formula  symmetry  system  theory  remark  theoretical band gap [eV]  experiment
zinc oxide  P6_3mc  -  HSE06@PBE  -  2.39  ZnO (wurtzite, P63mc): band gap 3.2 eV
AsGaIn2Sb2  P3m1  -  PBE+D3(BJ)  -  0.00  -
NaLiVO2  Cm  -  GGA-PBE  -  0.00  -
N4Ti2WZr  P-3m1  shear strain of +4.5% between the [1-100] and [11-20] directions  GGA-PBEsol  -  0.00  -
ordered Hg0.5Zn0.5Se  R3m  under biaxial strain of +2% in the (0001) plane  GGA-PBEsol  -  0.00  -
3C-SiC  F-43m  -1% biaxial strain in the (111) plane  HSE06@PBE  -  2.21  unstrained SiC (β (cubic, diamond-type), F-43m): band gap 2.2 eV
As3BGa2  P3m1  under biaxial strain of +1.2% in the (10-10) plane  GGA-PBE  doubtful: the gap is so narrow that the bands may be crossed or inverted  0.04  -
Se3SiTl2  P-1  -  LDA  -  1.31  Se3SiTl2 (phase not stated): band gap 2.1 eV
barium disulfide  C2/c  under biaxial strain of +2% in the (001) plane  revPBE+D3(BJ)  -  1.65  BaS2 (C2/c): optical gap 2.7 eV (give or take 0.1, taken as an indirect gap, at room temperature, from a Tauc plot of transmittance, on a polycrystalline film)
Ni2SiTa3  Fd-3m  -  r²SCAN  -  0.00  -
NbO6Sr2Ti  P4/mmm  (001) biaxial strain, ε_∥ = +4.5%, ε_⊥ = 0  r²SCAN  -  0.00  -
NiAl2  P21/m  +3.38% shear strain between [100] and [010]  r²SCAN  -  0.00  -